Simulation summary

PBEsol with the coupling to phonons predicts that Ge1 H1 Th1 in Cmcm has a Sommerfeld coefficient of 5.27 mJ/(mol K²).
hybrid DFT (HSE06) predicts that ullmannite-type IrSbSe has a computed minimum direct band gap of 2.06 eV.
DFT-PBE predicts that Pb1 Pd2 Y2 in P4/mbm (wavelength: 633, thickness: 10) has a C*ab of 3, a solar absorptance of a flat surface of 40 %, a luminous transmittance T_lum at a film thickness of 10 nm of 22 % and a spectral width of the hyperbolic region of 0.00 eV.
at 0 K, r²SCAN+rVV10 predicts that Ag1 In1 Si1 Te4 in I-4 has a maximum rij^S of 7.40 pm/V, a maximum n³r (clamped) of 221.3 pm/V and a maximum clamped electro-optic figure of merit n³r/ε (ε along the field) of 18.71 pm/V.
DFT (r2SCAN) gives Ba1 F1 Fe1 O2 in P4/mmm (remark: or more) an effective hole mass mh* along the direction of largest mass of 50 mₑ.
DFT-PBEsol gives lithium metaborate in Pna2_1 a net magnetization of 0.00 μB/atom.
DFT-PBEsol predicts that PbZr3Se4 in P-6m2 has a mass density of 7.32 g/cm3 and a DOS at EF of 0.79 per eV per atom.
DFT (r2SCAN) predicts that Os4 Ra1 Sb12 in Im-3 has a net magnetization of 0.00 μB/atom.
r²SCAN+rVV10 predicts that Br1 Cs1 I6 Rb2 in C2/m has a static εr of 10.9.
DFT (r2SCAN) gives potassium iron disulfide in C2/c an effective mass of electrons of 5.11 mₑ.
DFT (r2SCAN) predicts that Ba1 K1 Nb1 O4 in Cm has a volume of 15.7 Å^3/atom.
G0W0 from r²SCAN (with r²SCAN's spin-orbit coupling added) gives Mo1 O5 Te1 in Ima2 a computed lowest direct G₀W₀ quasiparticle gap including SOC of 4.19 eV and a computed Eg,dir − Eg (G0W0+SOC) of 0.00 eV.
hybrid DFT (HSE06) predicts that Rb2RhCl4F in P4/mmm has a computed bandgap of 2.17 eV.
r²SCAN+rVV10 gives Br3 O1 Y1 in P2_1 a net magnetization of 0.00 μB/atom.
r²SCAN+rVV10 gives K7 Na1 Se3 in P6_3mc an E_f of -0.95 eV per atom.
Measurements on PtTe2 (layered 1T, P-3m1) find a band gap of 0.5 eV (monolayer, scanning tunneling spectroscopy). vdW-DF-cx predicts that platinum ditelluride in P-3m1 has a computed bandgap of 0.00 eV.
DFT (LDA) predicts that ordered Hf0.25Zr0.75 in Pm-3m (compare: mixture) has a volume in the local-density approximation of 21.35 Å^3/atom and an energy of formation ΔEf (DFT-LDA) of 0.049 eV per atom.
DFT (r2SCAN) predicts that Pt3CuAl8 in Pm-3m has an E_f of -0.77 eV per atom.
DFT (r2SCAN) gives Tc2Be in I4/mmm a volume of 12.3 Å^3/atom.
r²SCAN, from the optical spectrum gives B2 zirconium cobalt in Pm-3m an intraband plasma energy ħω_p of 5.12 eV.
HSE06, on the structure from r²SCAN+rVV10, of the electrons alone, at long wavelengths predicts that B6 Cs1 O12 Sb1 in R3 has an index of refraction calculated with HSE06 of 1.543 and a birefringence at the HSE06 level of 0.147.
DFT (r2SCAN) predicts that KLiTe in P4/nmm has a net magnetization of 0.00 μB/atom.
HSE06+D3 gives aluminium thiophosphate in P222 a computed minimum direct band gap of 3.89 eV, a mass density of 2.14 g/cm3 and a signed distance to the hull of all other phases (positive above) of 29 meV per atom.
optB86b-vdW predicts that calcium selenite in P2_1/m has a mass density of 4.02 g/cm3 and a signed distance to the hull of all other phases (positive above) of 42 meV per atom.